Calculated properties

According to DFT (PBE), zinc-blende gallium bismuthide has a unit-cell parameter a of 6.453 angstrom.

At the PBE+D3(BJ) level, a Cl(O) center (next to 3 Sn) in trigonal HfSnO₄ [P3̄m1, No. 164] (1/16 substitution) shows a unit-cell parameter a of 3.268 angstrom, a cell length c of 9.850 angstrom, a doped-site bond distance d_avg, averaged over the 3 nearest neighbours of 2.684 angstrom and a per-atom volume change ΔV/V0 of 10.04 %.

At the DFT-LDA level, trigonal ordered Sn₀.₂₅Si₀.₇₅ [P3m1, No. 156] shows a unit-cell parameter a of 3.986 angstrom, a cell length c of 6.622 angstrom, a crystal density of 3.699 g/cm³, a mean NN distance of 2.401 angstrom and a Si–neighbour distance averaged over the 4 closest atoms of 2.436 angstrom.

Experimentally, Tl3AsSe3 (R3m) has a = 9.87, c = 7.094 Å (single crystal, single-crystal X-ray diffraction) and a density of 7.83 g/cm³. According to r2SCAN meta-GGA, rhombohedral thallium arsenic selenide [R3m, No. 160] has a unit-cell parameter a of 10.08 angstrom, a cell length c of 7.191 angstrom, a crystal density of 7.284 g/cm³, a mean NN distance of 2.733 angstrom and a mean Se NN distance of 2.402 angstrom.

According to r2SCAN meta-GGA, monoclinic SnGe₂O₆ [C2/c, No. 15] has a unit-cell parameter a of 9.998 angstrom, a lattice parameter b of 9.057 angstrom, a cell length c of 5.605 angstrom, a crystal density of 4.997 g/cm³, a mean NN distance of 1.769 angstrom and a lattice parameter β (conventional cell) of 109.5 deg.

According to DFT (PBEsol), a B(Si) center (site 1 of 5) in monoclinic ordered Ge₀.₁Si₀.₉ [Cm, No. 8] (1/27 substitution) has a unit-cell parameter a of 6.590 angstrom, a lattice parameter b of 19.12 angstrom, a cell length c of 3.811 angstrom, a doped-site bond distance d_avg, averaged over the 4 nearest neighbours of 2.058 angstrom and a per-atom volume change ΔV/V0 of -3.152 %.

At the r²SCAN+D3(BJ) level, a N(S) center in trigonal ordered WS₀.₅Se₁.₅ [P3m1, No. 156] (1/4 substitution) shows a unit-cell parameter a of 3.250 angstrom, a cell length c of 12.86 angstrom, a doped-site bond distance d_avg, averaged over the 3 nearest neighbours of 2.004 angstrom and a per-atom volume change ΔV/V0 of -1.164 %.

Experiment gives CoGe (P213) a = 4.631 Å (B20 (FeSi type), X-ray powder diffraction). Experiment gives CoGe (Ni3Sn4 type, C2/m) a density of 8.24 g/cm³ (pycnometric). According to r2SCAN meta-GGA, B20 cobalt monogermanide [P2₁3, No. 198] has a unit-cell parameter a of 4.579 angstrom, a crystal density of 9.104 g/cm³, a mean NN distance of 2.356 angstrom and a minimum atomic pair distance r_min of 2.356 angstrom.

At the DFT-LDA level, a Ga(Al) center (next to 8 Al and 4 Cu) in triclinic Cu₂Al₅ [P1̄, No. 2] (1/25 substitution) shows a unit-cell parameter a of 2.717 angstrom, a lattice parameter b of 6.061 angstrom, a cell length c of 6.510 angstrom, a doped-site bond distance d_avg, averaged over the 12 nearest neighbours of 2.713 angstrom and a per-atom volume change ΔV/V0 of 0.067 %.

At the DFT (PBEsol) level, monoclinic InGa₂Al₃As₆ [Pm, No. 6] shows a unit-cell parameter a of 7.037 angstrom, a lattice parameter b of 4.059 angstrom and a cell length c of 9.942 angstrom.

According to DFT (PBE), monoclinic ordered Mg₀.₂₅Zn₀.₇₅O [Pm, No. 6] has a unit-cell parameter a of 5.684 angstrom, a lattice parameter b of 3.296 angstrom, a cell length c of 10.54 angstrom and a lattice parameter β (conventional cell) of 90.10 deg.

According to DFT (PBEsol), trigonal Ti₃Co₃Ge₂Si [P3, No. 143] has a unit-cell parameter a of 6.032 angstrom and a cell length c of 3.726 angstrom.